{"compound": "CrB-type NiB", "method": "DFT (PBEsol)", "cell volume per atom [Å^3/atom]": 7.8, "measured": "volume 8.02 Å³/atom (diffraction)"}
{"compound": "Zr2PtPd", "space_group": "Amm2", "method": "HISS", "cell volume per atom [Å^3/atom]": 18.9}
{"compound": "MgHgTe2", "space_group": "R3m", "method": "MS0", "cell volume per atom [Å^3/atom]": 34.1}
{"compound": "Ca2Pd2Zn", "space_group": "#71", "method": "PET-OMAD-S (machine-learned potential)", "cell volume per atom [Å^3/atom]": 20.6}
{"compound": "CaY2Ag2Au", "space_group": "#107", "method": "MS-B86bl", "cell volume per atom [Å^3/atom]": 24.3}
{"compound": "Zr2NiS4", "space_group": "#8", "method": "AM05+U", "cell volume per atom [Å^3/atom]": 18.4}
{"compound": "BaPtZnGe2", "space_group": "I-4m2", "method": "HSE03+SOC", "cell volume per atom [Å^3/atom]": 21.4}
{"compound": "ordered Sc0.75Al0.25N", "space_group": "#139", "method": "DFT (PBEsol)", "cell volume per atom [Å^3/atom]": 10.5}